Computed values

Formula & Symmetry & System & Method & Bulk modulus [GPa] & observed \\
\hline
tetragonal GdNi$_2$P$_2$ & I4/mmm, tetragonal & - & r2SCAN & 152 & - \\
orthorhombic La$_3$SnSi & Cmmm, orthorhombic & - & r2SCAN+rVV10 & 55 & - \\
monoclinic ScIrO$_4$ & P2/c, monoclinic & - & r2SCAN & 194 & - \\
rhombohedral InSbTe$_3$ & R3m, rhombohedral & - & r2SCAN+rVV10 & 30 & - \\
rhombohedral Ba$_3$V$_2$O$_8$ & R-3m, rhombohedral & - & r2SCAN & 79 & - \\
tetragonal FeZrSbO$_6$ & P4$_2$nm, tetragonal & - & r2SCAN+U & 206 & - \\
tetragonal Rb$_2$MnF$_5$ & P4/mmm, tetragonal & - & r2SCAN+U & 25 & - \\
hexagonal Hf$_3$Al$_3$C$_5$ & P6$_3$/mmc, hexagonal & - & r2SCAN & 213 & - \\
rhombohedral Hf$_3$MnFe$_8$ & R3m, rhombohedral & - & r2SCAN & 154 & - \\
tetragonal SmRhGe$_3$ & I4mm, tetragonal & - & r2SCAN & 110 & - \\
triclinic CuVP$_2$S$_6$ & P1, triclinic & - & r2SCAN+rVV10 & 36 & - \\
rhodonite (MnSiO$_3$) & - & - & r2SCAN+U & 102 & MnSiO3 (clinopyroxene P21/c): bulk modulus = 102 GPa \\
Ba2MgH6 & P-3m1 & - & r2SCAN & 40 & - \\
tetragonal NdZnAsO & P4/nmm, tetragonal & - & r2SCAN+rVV10 & 82 & - \\
cubic Sr$_3$PN & Pm-3m, cubic & - & r2SCAN & 54 & - \\
Ni3In2S2 & R-3m & - & r2SCAN & 87 & - \\
3R-AgInO$_2$ & - & - & r2SCAN+rVV10 & 132 & - \\
orthorhombic Y$_{12}$MgCo$_5$ & Immm, orthorhombic & - & r2SCAN & 51 & - \\
Th3SiBi2 & P-3m1 & - & PBEsol & 83 & - \\
rhombohedral BaZn(CO$_3$)$_2$ & R3, rhombohedral & - & r2SCAN+rVV10 & 87 & - \\
tetragonal Li$_6$MoN$_4$ & P4$_2$/nmc, tetragonal & - & r2SCAN+rVV10 & 91 & - \\
cubic FeNi$_7$ & Fm-3m, cubic & - & r2SCAN & 215 & - \\
FeB-type LaSi & - & NSP calculation & r2SCAN & 70 & - \\
orthorhombic Co$_2$Ge & Pnma, orthorhombic & - & r2SCAN & 202 & - \\
monoclinic Li$_4$Fe$_7$O$_{12}$ & P2$_1$, monoclinic & - & r2SCAN+U & 141 & - \\
tetragonal K$_3$PtH$_5$ & P4/mbm, tetragonal & - & r2SCAN & 20 & - \\
hexagonal Hf$_2$CSb & P6$_3$/mmc, hexagonal & - & r2SCAN & 153 & - \\
triclinic Mn$_5$W(PO$_4$)$_6$ & P1, triclinic & - & r2SCAN+U & 98 & - \\
monoclinic InVF$_4$ & C2/c, monoclinic & - & r2SCAN+U & 34 & - \\
scheelite-type BaWO$_4$ & - & - & r2SCAN+U & 63 & bulk modulus = 52 GPa (scheelite, 300 K, powder x-ray diffraction under pressure) \\
tetragonal KIF$_4$ & I4/mcm, tetragonal & - & r2SCAN & 23 & - \\
warwickite-type MgFeO(BO$_3$) & - & - & r2SCAN+U & 156 & - \\